First-principles data

crystal; symmetry; system; theory; remark; result; observed
Ge₃Si₃C₂; Pmm2, #25; -3.6% uniaxial strain along [001]; GFN1-xTB (tight binding); -; "ΔE vs. the undeformed cell 7.861 meV/atom; uniaxial stress σ (positive in tension) -4.123 GPa"; -
Pb3ZnSTe3; R3m; -; r2SCAN; -; "reciprocal of the direction-averaged inverse hole effective mass 0.688 m_e; median of the optical transition energies 3.963 eV"; -
AlPbRh₄Sc₂; P4/mmm, #123; -; PBEsol; without LO-TO splitting; highest phonon wavenumber at q = 0 (without LO–TO splitting) 315 cm^-1; -
AlB2-type Ga₂Ba; -; -; r2SCAN; -; "density of states within about 0.2 eV of the Fermi energy 0.574 states/eV per atom; VRH shear modulus G 29.48 GPa; Young's modulus E in the Hill approximation 71.34 GPa; elastic constant C11 88.93 GPa; elastic constant C12 26.99 GPa; elastic constant C13 16.14 GPa"; -
D022 VAl3; I4/mmm; -; r2SCAN-L; -; atomic volume 14.3 Å^3/atom; -
Sc2STe2; R-3m; -; rev-vdW-DF2; -; E_form -1.46 eV per atom; -
BaCu2S2; I4/mmm; +1.5% uniaxial strain along [110], other dimensions held; PET-MAD-S 1.6 (machine-learned potential); -; lowest q = 0 optical phonon frequency ν_opt (minus sign if imaginary) 70.02 cm^-1; -
AlO (aluminum monoxide); Imm2, #44; -1% biaxial strain in the (010) plane; HSE06; -; theoretical band gap 3.08 eV; -
TiNBr (titanium nitride bromide); R3̄m, #166; +0.75% biaxial strain in the (0001) plane; evGW0@r2SCAN; -; theoretical Eg^dir 2.599 eV; -
Pt₂HfS₂Se₄; Cm, #8; -; r2SCAN+rVV10; -; CBM effective mass 0.43 m_e; -
Au₂Zr₃; I4/mmm, #139; -; PBEsol; -; "elastic constant C33 172.2 GPa; elastic constant C44 77.31 GPa; Poisson's ratio (Hill) 0.312; longitudinal wave velocity of the polycrystalline aggregate 4.214 km s⁻¹; polycrystalline shear wave velocity 2.204 km s⁻¹; elastic-constant Debye temperature TD 270.9 K"; -
Co₆WTa; Pmm2, #25; +2% biaxial strain in the (001) plane; HSE06; -; theoretical band gap 0.00 eV; -
ZnCu₂SiS₂Se₂; Fmm2, #42; at 12 GPa; r2SCAN; -; reciprocal of the direction-averaged inverse hole effective mass 0.473 m_e; -
ZnKN₃O₆; R3, #146; on the lattice of KCdN3O6; CAM-B3LYP; -; theoretical band gap 7.72 eV; -
C10H4As2S2; P21/c; -; HSE06+D3(BJ); -; "theoretical Eg^dir 2.004 eV; reciprocal of the direction-averaged inverse hole effective mass 4.125 m_e"; -
BiOsBa₂O₆; R3̄, #148; -; TASK; -; CBM effective mass 0.67 m_e; -
Hf3SnSe7Te; P3m1; +1.6% biaxial strain in the (0001) plane; r2SCAN+rVV10; -; "a-axis lattice constant 3.855 angstrom; c-axis length 25.09 angstrom; D_calc 6.863 g/cm^3; mean nearest-neighbour distance 2.713 angstrom; min. Se–1NN distance 2.688 angstrom; maximum distance from Se to its first-shell neighbors 2.725 angstrom"; -
Cu₂Co; P3̄m1, #164; -; PBEsol+SOC; -; magnetization M 0.49 μB/atom; -
CdZnGa₂La₂; P3̄m1, #164; -; PBEsol; -; lowest q = 0 optical phonon frequency ν_opt (minus sign if imaginary) -120.7 cm^-1; -
Nb₃TeCl₇; P3m1, #156; -; LDA; doubtful: it includes the strain energy of another functional's geometry; E_form -1.46 eV per atom; -
Ti₄Ge₂SnPb; P2/m, #10; -; PBEsol; without LO-TO splitting; highest phonon wavenumber at q = 0 (without LO–TO splitting) 323 cm^-1; -
delafossite copper aluminum oxide; R3̄m, #166; +1% uniaxial strain along [1-100]; r2SCAN; -; theoretical Eg^dir 2.876 eV; -
BiPtLaO; P4/nmm, #129; -; MACE-MPA-0 (machine-learned potential); doubtful: it relaxed to a cell whose proportions differ from the given one's by over 8%; compression modulus 45 GPa; -
LiPt₅; P4/mmm, #123; -; PET-OMat-S (machine-learned potential); -; compression modulus 120 GPa; -
ZnSnSi₂O₆; R3, #146; on the lattice of SnZnGe2O6; N12-SX; doubtful: the result may have an error that comes from the set-up or the analysis; onset of the high-absorption region (α ≥ 10/μm) 4.589 eV; -
pyrochlore gadolinium stannate; -; -; N12; -; magnetization M 1.27 μB/atom; -
SnGe₅N₈; F4̄3m, #216; -; rev-vdW-DF2; -; CBM effective mass 0.15 m_e; -
Ti₄HfC₅; R3̄m, #166; -; r2SCAN; -; E_form -1.04 eV per atom; -
MgTiAg4; Cmmm; +1.5% uniaxial strain along [100]; HSE06; -; atomic volume 17.4 Å^3/atom; -
InNi₃Sc₄; R3̄m, #166; on the lattice of Sc4Pd3In; PET-OMat-S (machine-learned potential); -; compression modulus 63 GPa; -
ZrCu₂Te₃; P2₁/m, #11; -; rev-vdW-DF2; -; density of states within about 0.4 eV of the Fermi energy 0.176 states/eV per atom; -
1T'-tantalum ditelluride; C2/m, #12; at 1.5 GPa; BEEF-vdW; -; atomic volume 26.8 Å^3/atom; TaTe2 (C2/m) at ambient pressure: volume = 26.32 Å³/atom (diffraction)